DFT results

- SnPt₃S₄Se₄ in P3m1: rev-vdW-DF2 energy of formation -0.43 eV per atom
- Ta₄N₅ in I4/m, -1% biaxial strain in the (100) plane: PBEsol density of states within about 0.2 eV of the Fermi level 0.171 states/eV per atom, energy relative to the unstrained cell 5.482 meV/atom, mean in-plane stress, positive in tension -7.864 GPa
- Sc₂IrNi₂Pt in C2/c: PET-OMat-S (machine-learned potential) volume 15.4 Å³ per atom
- Ta2WGe2 in P4/mbm, +3% biaxial strain in the (001) plane, other dimensions held: HSE06 calculated band gap 0.00 eV
- SnGe3Si6 in Imm2: optPBE-vdW calculated band gap 0.21 eV
- MoTaS₄ in P-6m2, on the lattice of MoReS4: rev-vdW-DF2 density of states within about 0.2 eV of the Fermi level 0.403 states/eV per atom
- C₆H₆I₂N₂O in P-1: HSE06+D3 volume 13.7 Å³ per atom [experimental value: volume = 13.46 Å³/atom (293 K, diffraction)]
- dimercury difluoride in I4/mmm, at 0.5 GPa: optPBE-vdW volume 19.5 Å³ per atom [experimental value: HgF (I4/mmm) at ambient pressure: volume = 18.25 Å³/atom (diffraction)]